compound; space group; measured; method; result
rhombohedral Fe3Cr2P6TeO24; R3; -; r2SCAN+U; "electron effective mass for density of states calculations 15 m_e; NC (300 K) 1.4e+21 cm^-3; separation between the lowest conduction band and the next one of the same spin 0.00 eV; energy distance to the bottom of the conduction band of opposite spin 1.16 eV; hole density-of-states effective mass 18 m_e; effective valence band density of states (300 K) 1.9e+21 cm^-3"
tetragonal V2In intermetallic; I4/mmm; -; r²SCAN; "mean Bader effective charge QB of V 0.29 e; mean Bader effective charge QB of In -0.58 e"
orthorhombic Mg3Ga8Al3 intermetallic; Immm; -; r²SCAN; "real part ε1 of the complex permittivity for 633 nm light -29; ε2 at 633 nm 39"
EuPd3S4; Pm-3n; EuPd3S4 (cubic, charge-ordered NaPt3O4-derived, Pm-3): bulk modulus 103.5 GPa (300 K, synchrotron powder XRD); r²SCAN; "d ln μ/d ln V of the magnetic moment μ 0.04; bulk modulus 106 GPa"